We ran PBEsol on Ga2Al2P3Sb (R3m) (applied [0001]–[1-100] shear of +6.75%) and found that its strain energy per atom is 11.53 meV/atom and its stress in shear is 2.526 GPa.
When A15 Mo3Ge is calculated with vdW-DF2, the calculated bandgap is 0.00 eV. In the lab, Mo3Ge (Pm-3n) shows a band gap of 0 eV (A15, a metal, no gap).
We ran r2SCAN on AgPbSeF (P4/nmm) ((001) biaxial strain, ε_∥ = -1.5%, ε_⊥ = 0) and found that its frequency of the lowest Γ-point optical mode (negative values denote imaginary frequencies) is 39.32 1/cm, its average ε_∞ is 8.573 and its n_avg (long-wavelength limit, mean over directions) is 2.928.
When NaCdPO4 (I-4) (-3% (100) biaxial strain) is calculated with PBEsol, the ε(0) is 6.1.
When Ga2Te5 (I4/m) is calculated with HSE06, the calculated smallest direct gap is 1.690 eV. In the lab, Ga2Te5 (I4/m) shows a smallest direct gap of 1.36 eV (film, optical absorption corrected for scattering).
We ran PBEsol on Li5PO (P4/mmm) (remark: doubtful: two programs disagree under PBEsol) and found that its ε(0) is 26.8.
We ran HSE06 on Mo4C3 (R3m) (remark: doubtful: it includes the strain energy of another functional's geometry) and found that its formation enthalpy is 0.03 eV per atom.
We ran r2SCAN on RbGaBiH (P3m1) and found that its length of lattice vector a is 4.513 angstrom, its unit-cell edge length c is 6.310 angstrom, its volumetric mass density is 5.449 g/cm^3 and its mean distance to the closest neighbouring atom is 2.199 angstrom.
We ran PBEsol+D3(BJ) on Ba2MgInZn2Ga4 (C222) and found that its density of states within about 0.4 eV of the Fermi energy is 0.384 states/eV per atom.
We ran HSE06 on MnIr8 (I4/mmm) and found that its calculated bandgap is 0.00 eV.
When Ta3W2Mo (P3m1) is calculated with r2SCAN, the intrinsic resistivity at 300 K is 8.3 micro-ohm cm.
We ran r2SCAN+rVV10 on KBa2AsO5 (Immm) and found that its hole effective mass (harmonic mean over directions) is 2.388 mₑ.
We ran r2SCAN+SOC on Hf2Ti2N3 (Imm2) and found that its cell volume per atom is 12.1 Å^3/atom.
When VWSe2Te2 (P3m1) is calculated with rVV10, the net magnetic moment μ is 0.15 μB/atom.
We ran PBEsol on Zn2Ga2O5 (R3m) ((10-10) biaxial strain, ε_∥ = +3%, ε_⊥ = 0) and found that its frequency of the lowest Γ-point optical mode (negative values denote imaginary frequencies) is 62.33 1/cm.
We ran PBEsol on AgInSe2O8 (C2/m) and found that its modulus of rigidity (Hill average) is 18.85 GPa, its Young's modulus (Voigt–Reuss–Hill average) is 48.29 GPa, its Hill-averaged Poisson ratio is 0.281, its polycrystalline longitudinal sound velocity is 3.601 km/s and its S-wave velocity of the polycrystalline material is 1.986 km/s.
When RbHgAlF6 (P312) is calculated with HISS+SOC, the calculated smallest direct gap is 6.141 eV, the modulus of rigidity (Hill average) is 12.14 GPa, the Young's modulus (Voigt–Reuss–Hill average) is 32.45 GPa, the elastic stiffness c11 is 76.19 GPa, the elastic stiffness c12 is 52.66 GPa and the elastic stiffness c13 is 17.03 GPa.
We ran r2SCAN on BaLaSi2 (Cmcm) and found that its intrinsic resistivity at 300 K is 63.0 micro-ohm cm.
When BaRh3B2 (P6/mmm) (+1% (0001) biaxial strain) is calculated with SevenNet-0 (machine-learned potential), the frequency of the lowest Γ-point optical mode (negative values denote imaginary frequencies) is 62.30 1/cm.
We ran TM on Cr2MoVN4 (P3m1) (+2.4% (0001) biaxial strain) and found that its density of states within about 0.2 eV of the Fermi energy is 0.566 states/eV per atom, its strain energy per atom is 20.40 meV/atom and its average in-plane normal stress (+ tensile, − compressive) is 15.32 GPa.
When Cs2CaGeCl6 (Fm-3m) is calculated with WC, the CBM effective mass is 0.53 mₑ.
When Ca2Mn4PbGe3 (Amm2) is calculated with PBEsol+DMFT, the largest long-lived d-shell local moment in the paramagnetic state is 2.496 μB and the maximum instantaneous local moment of a d shell is 2.962 μB.
We ran r2SCAN on Al4NP3 (Cm) and found that its mean nearest-neighbour (NN) separation for aluminum is 2.064 angstrom.
We ran HSE06 on MoSe2 (Pa-3) and found that its formation enthalpy is -0.35 eV per atom. Experiment gives MoSe2 (P63/mmc) a formation enthalpy of -234.2 kJ/mol (powder, 298.15 K, fluorine-combustion calorimetry).